PET-OMAD-S (machine-learned potential) run on alpha-rhombohedral B, -1.5% strain applied along the [112̄0] axis finished: mean atomic volume = 7 Å^3/atom [experiment: unstrained B (R-3m): volume = 7.32 Å³/atom (diffraction)]